## C15 NbCo2 (Fd-3m)
LDA results
formation energy: -0.24 eV/atom
expt.: formation enthalpy = -0.198 eV/atom (298 K)

## Co2TiGa (Fm-3m)
revPBE+D3 results
volume: 11.8 Å³/atom
expt.: volume = 12.47 Å³/atom (diffraction)